According to HISS, SnSi4C [Imm2] (at 12 GPa) has a calculated band gap of 0.00 eV.
According to LDA, 2H delafossite AgAlO2 (+3.38% shear deformation between [11-20] and [0001]) has a calculated band gap of 1.49 eV. In the lab, unstrained AgAlO2 (Pna21) shows a band gap of 2.95 eV (powder).
At the AM05+SOC level, intermetallic MgYCu2 [P63/mmc, #194] shows a calculated band gap of 0.00 eV.
At the HSE06 level, AlCuN [P4/nmm] (at 12 GPa) shows a calculated band gap of 0.00 eV.
At the r2SCAN+D3(BJ) level, 2H-Se2W (+3.6% shear deformation between [11-20] and [1-100]) shows a calculated band gap of 1.11 eV. As measured, unstrained Se2W (P63/mmc) has a band gap of 1.2 eV (indirect).
At the r2SCAN0 level, scandium tantalum oxide (ScTaO4) [I41/amd, #141] shows a calculated band gap of 6.74 eV.
According to r2SCAN, wurtzite ZnO [P63mc] (-2.25% biaxial strain in the (10-10) plane) has a calculated band gap of 1.23 eV. As measured, unstrained ZnO (wurtzite, P63mc) has a band gap of 3.37 eV (bulk).
At the GW (G₀W₀@r2SCAN) level, Be3Cd2S3Se2 [Imm2, #44] (remark: doubtful: differences from other cells or methods may come from unequal k-meshes, smearings or other settings) shows a calculated band gap of 3.02 eV.